Formula; Symmetry; System; Functional; Remark; Result; experiment
hcp zinc; -; -; HSEsol; -; bulk elastic modulus 77 GPa; bulk modulus 69.4 GPa (hcp, polycrystal, 293 K)
gamma-germanium nitride; -; -; r²SCAN0; -; "polycrystalline shear modulus G 200 GPa; effective isotropic Young modulus Y 484 GPa; Poisson coefficient ν in the isotropic approximation 0.211; elastic tensor component C11 453 GPa; elastic tensor component C12 193 GPa; elastic tensor component C13 193 GPa"; shear modulus 141 GPa (γ, spinel, nanoindentation)
filled skutterudite CeRu₄Sb₁₂; -; -; DFT (r2SCAN); -; "elastic tensor component C33 210 GPa; elastic tensor component C44 48.4 GPa; elastic tensor component C66 48.4 GPa"; -
titanium tin carbide MAX phase; -; -; r²SCAN0; -; "polycrystalline shear modulus G 114 GPa; effective isotropic Young modulus Y 276 GPa; Poisson coefficient ν in the isotropic approximation 0.209; elastic tensor component C11 319 GPa; elastic tensor component C12 94.7 GPa; elastic tensor component C13 69.5 GPa"; shear modulus 83.9 GPa, Young's modulus 207.4 GPa, Poisson's ratio 0.24
titanium oxybromide; Pmmn; -; DFT (r2SCAN); -; ΔEf -2.4 eV/atom; -
iridium(III) sulfide; Pbcn; -; DFT (PBE); -; a 8.531 Å; -
chalcopyrite cadmium germanium phosphide; I-42d; -; RPBE; -; ΔEf -0.1 eV/atom; formation enthalpy -97.2 kJ/mol, or -0.252 eV/atom
B1 barium oxide; -; -; HSE06+D3; -; a 5.462 Å; a = 5.539 Å (NaCl type, 298 K)
Ca(OH)2; P-3m1; -; r²SCAN+D3; -; ΔEf -2.1 eV/atom; formation enthalpy -986.59 kJ/mol, or -2.0451 eV/atom (298 K)
6H-Ba₃ZnSb₂O₉; -; -; DFT (PBE); of the electrons alone, at long wavelengths; "refractive index n 2.09; birefringence 0.0439"; -
TaMn₂ Laves phase; -; -; optB88-vdW; -; volume 13 Å3/atom; volume 13.26 Å³/atom (diffraction)
bismuth copper oxyselenide; P4/nmm; -; BLYP; -; "speed of sound for longitudinal waves 3.09 km/s; transverse speed of sound 1.24 km/s; Debye temp. 131 K"; longitudinal speed of sound 3.29 km/s (polycrystal, 295 K, ultrasonic pulse-echo), transverse speed of sound 1900 m/s (298 K), Debye temperature 243 K (from elastic constants)
YPtSb; F-43m; on the r2SCAN structure; B3LYP; -; calculated energy gap 1.0 eV; band gap 0.16 eV (high-temperature resistivity)
As2 Cd4 I3; Pa-3; -; B3LYP; -; calculated direct gap Eg^dir 2.05 eV; -
cubic perovskite potassium nickel trifluoride; -; -; HSEsol; -; ΔEf -2.7 eV/atom; -
Ag5SbS4; Cmc21; -; DFT-LDA; it relaxed far from the starting structure; volume 19 Å3/atom; volume 21.06 Å³/atom (diffraction)
marcasite-type iron diselenide; Pnnm; -; hybrid DFT (HSE06); -; "a 4.754 Å; lattice constant b 5.778 Å; c-axis lattice parameter 3.610 Å"; a = 4.783, b = 5.777, c = 3.579 Å (50 K, diffraction, on the paper's own axes)
inverse Heusler Fe2CoSi; F-43m; -; BEEF-vdW; -; a 5.622 Å; a = 5.64 Å (polycrystal, 295 K, powder X-ray diffraction)
beta-lithium gallate; -; -; LAK; -; ΔEf -2.3 eV/atom; -
chromium(II) fluoride; P2₁/c; -; DFT (PBE); -; ΔEf -2.2 eV/atom; formation enthalpy -757 kJ/mol (298 K)
rock salt ytterbium monoselenide; Fm-3m; -; SCAN; -; bulk elastic modulus 59 GPa; bulk modulus 61 GPa (powder, high-pressure X-ray diffraction)
beta-NaFeO2-type lithium gallium selenide; -; -; LAK; -; ΔEf -1.1 eV/atom; -
CuSiO3·H2O; R-3; -; r²SCAN+D4; -; local spin moment on Cu 0.70 μB; -
dhcp lanthanum; P6₃/mmc; -; BEEF-vdW; -; volume 38 Å3/atom; volume 37.42 Å³/atom (diffraction)
B2 PdAl; Pm-3m; -; DFT (PBE); -; a 3.076 Å; a = 3.046 Å (CsCl type (B2), high-temperature form, X-ray diffraction)
cubic potassium tantalate; -; -; RPBE; -; "polycrystalline shear modulus G 118 GPa; effective isotropic Young modulus Y 289 GPa; Poisson coefficient ν in the isotropic approximation 0.225; elastic tensor component C11 384 GPa; elastic tensor component C12 71.3 GPa; elastic tensor component C13 71.3 GPa"; shear modulus 124 GPa, Young's modulus 316 GPa, Poisson's ratio 0.27, C11 393.6 GPa, C12 102.7 GPa (cubic perovskite, single crystal, Brillouin scattering)
alpha-cadmium phosphide; P4₂/nmc; with r2SCAN cell and atomic positions; r²SCAN0; -; calculated energy gap 1.5 eV; band gap 0.5 eV (tetragonal, approximate value)
BGO (bismuth germanate); -; -; DFT (PBE); -; total (electronic + ionic) dielectric constant 16; static permittivity 16 (cubic, single crystal, clamped)
In1 K1 Se2; C2/c; -; revPBE+D3; it relaxed far from the starting structure; ΔEf -0.9 eV/atom; -
hcp holmium; P6₃/mmc; -; r²SCAN+D3; -; volume 31 Å3/atom; volume 31.12 Å³/atom (diffraction)
Cu1 Dy1 Ge1; P6₃mc; -; vdW-DF3-opt2; -; ΔEf -0.7 eV/atom; -
Sn2P2Se6; P21/c; -; hybrid DFT (HSE06); -; calculated energy gap 1.9 eV; band gap 1.73 eV (single crystal)